Simulation summary

| compound | space group | case | theory | remark | result | measured |
|---|---|---|---|---|---|---|
| RbKMgH₄ | I4mm, tetragonal | at 10 gigapascals | r2SCAN | - | volume 12.8 Å3/atom | - |
| LuNi₄Sn | F-43m, cubic | - | HSE06 | - | average DOS within approximately ±0.2 eV of the Fermi level 0.487 states/eV per atom | - |
| Lu₂PbI₂ | R-3m, rhombohedral | -0.75% biaxial strain parallel to (0001) | r²SCAN+D3(BJ) | - | volume 33.5 Å3/atom | - |
| Rb₂SrMgBi₂ | P-4m2, tetragonal | - | PBE0 | - | volume 41.7 Å3/atom | - |
| Na₃AgF₃Br | Pm-3m, cubic | - | PBEsol | without LO-TO splitting | highest phonon wavenumber at q = 0 (without LO–TO splitting) 354 cm-1 | - |
| Pt₂AgIn | P4/mmm, tetragonal | - | PET-OMat-S (machine-learned potential) | - | shear modulus (VRH average) 55.14 GPa; VRH-averaged elastic modulus E 147.4 GPa; stiffness matrix element C11 213.2 GPa; stiffness matrix element C12 108.7 GPa; stiffness matrix element C13 126.0 GPa; stiffness matrix element C33 210.2 GPa | - |
| MnPtCoNi₅ | P4/mmm, tetragonal | - | PBEsol+DMFT | - | highest long-lived on-site d-electron moment in the paramagnetic (PM) phase 3.550 Bohr magnetons; maximum instantaneous local moment of a d shell 3.708 Bohr magnetons | - |
| YRh₂Zn₃ | P6/mmm, hexagonal | - | LDA | - | average DOS within approximately ±0.2 eV of the Fermi level 0.577 states/eV per atom | - |
| HP-clinoenstatite MgSiO₃ | - | -0.75% biaxial strain parallel to (001) | HSE06 | - | computed bandgap energy 6.68 eV | unstrained MgSiO3 (enstatite, Pbca): band gap = 8.8 eV (300 K, normal-incidence specular reflectance) |
| Sn3Ge4C | P3m1 | +1% uniaxial strain along [0001] | r2SCAN | - | volume 24.2 Å3/atom | - |
| ReSSe | C2/m, monoclinic | - | HSE06 | - | computed bandgap energy 0.00 eV | ReSSe (alloy, P-1): optical gap = 1.39 eV (exciton peak in optical absorption) |
| HfPtGa₂ | Cmcm, orthorhombic | - | PBEsol | - | computed bandgap energy 0.00 eV | - |
| ZnHgBi2As2 | Pm | - | HSE06 | - | volume 25.3 Å3/atom | - |
| CdPb5Se3Te3 | P3m1 | - | PET-OMAD-S (machine-learned potential) | without LO-TO splitting | highest phonon wavenumber at q = 0 (without LO–TO splitting) 132 cm-1 | - |
| Al₃PAsSb | Cm, monoclinic | - | PET-OMAD-S (machine-learned potential) | - | frequency of the lowest Γ-point optical mode (negative values denote imaginary frequencies) 75.75 cm-1; average lattice thermal conductivity at room temperature 26.80 W m-1 K-1; directionally averaged lattice thermal conductivity at room temperature without isotope scattering 27.15 W m-1 K-1 | - |
| Cd2Ga2O5 | R3m | - | SevenNet-l3i5 (machine-learned potential) | - | frequency of the lowest Γ-point optical mode (negative values denote imaginary frequencies) 37.62 cm-1 | - |
| beta-GaS | P63/mmc | +3.6% shear strain between [1-100] and [0001] | rVV10 | without LO-TO splitting | highest phonon wavenumber at q = 0 (without LO–TO splitting) 344 cm-1 | unstrained GaS (β, P63/mmc): highest zone-centre phonon = 360.6 cm⁻¹ (single crystal, 298 K, A1g, highest Raman-active mode, Raman scattering) |
| ScIn₃Bi₂O₄ | Amm2, orthorhombic | - | r2SCAN | doubtful: the cell and its end members may not have kept one structure | Sc₂BiO₂–In₂BiO₂ mixing energy (I4/mmm endmembers as reference) 4.972 meV atom⁻¹ | - |
| TiZrIn | I4mm, tetragonal | fixed ScZrIn cell | PBEsol+DMFT | - | computed bandgap energy 0.00 eV | - |
| Ti₄Bi₂Sb₅As | Amm2, orthorhombic | - | r2SCAN | - | longest Bi–neighbour distance in the first coordination sphere 3.001 Å | - |
| LaAu₂Zn₃ | P6/mmm, hexagonal | fixed LaRh₂Zn₃ cell | r2SCAN | - | average nearest-neighbor distance 2.674 Å; mean distance d_avg of the 6 nearest atoms from the Au site 2.583 Å | - |
| LiVTe₂ | P6₃/mmc, hexagonal | -1% biaxial strain parallel to (0001) | HSE06 | - | frequency of the lowest Γ-point optical mode (negative values denote imaginary frequencies) 35.43 cm-1 | - |
| Pb₂HfZrO₆ | P1, triclinic | - | PBEsol | doubtful | shear modulus (VRH average) 49.70 GPa; VRH-averaged elastic modulus E 129.6 GPa; Voigt-Reuss-Hill Poisson ratio ν_VRH 0.304; polycrystalline longitudinal elastic wave velocity vl 4.404 km/s; vt (polycrystal) 2.337 km/s; Debye temperature derived from elastic moduli 320.8 K | - |
| PtCu₂ | P-62m, hexagonal | - | HSE06 | - | average DOS within approximately ±0.2 eV of the Fermi level 0.254 states/eV per atom | - |
| BaSr₂BPO₃ | P6₃mc, hexagonal | - | PBEsol | doubtful | harmonic average of the effective mass of holes over crystal directions 1.007 m_e | - |
| BaPdO₃ | P6₃mc, hexagonal | - | r2SCAN | - | volume 15.1 Å3/atom | - |
| LaMnNbO₆ | P312, trigonal | - | PBEsol | - | computed bandgap energy 1.88 eV | - |
| YFe2P2 | I4/mmm | on the lattice of YRu2P2 | r2SCAN | - | average nearest-neighbor distance 2.446 Å; mean distance d_avg of the 4 nearest atoms from the Fe site 2.276 Å | - |
| Ga₄P₃N | P6₃mc, hexagonal | - | r2SCAN | - | average lattice thermal conductivity at room temperature 67.95 W m-1 K-1; basal-plane (⊥ c) lattice thermal conductivity at room temperature 64.14 W m-1 K-1; κph ∥ c at room temperature 75.58 W m-1 K-1; directionally averaged lattice thermal conductivity at room temperature without isotope scattering 71.11 W m-1 K-1 | - |
| SnSbO₂I | I4mm, tetragonal | - | SevenNet-0 (machine-learned potential) | - | stiffness matrix element C11 85.80 GPa; stiffness matrix element C12 43.20 GPa; stiffness matrix element C13 20.93 GPa; stiffness matrix element C33 39.79 GPa; stiffness matrix element C44 -1.50 GPa | - |
| Co4HfV3 | Im-3m | - | r²SCAN-L | - | computed bandgap energy 0.00 eV | - |
| IrNiSi₂ | Pmc2₁, orthorhombic | - | HSE06 | - | average DOS within approximately ±0.2 eV of the Fermi level 0.224 states/eV per atom; shear modulus (VRH average) 101.0 GPa; VRH-averaged elastic modulus E 261.2 GPa; Voigt-Reuss-Hill Poisson ratio ν_VRH 0.292; polycrystalline longitudinal elastic wave velocity vl 5.921 km/s; vt (polycrystal) 3.207 km/s | - |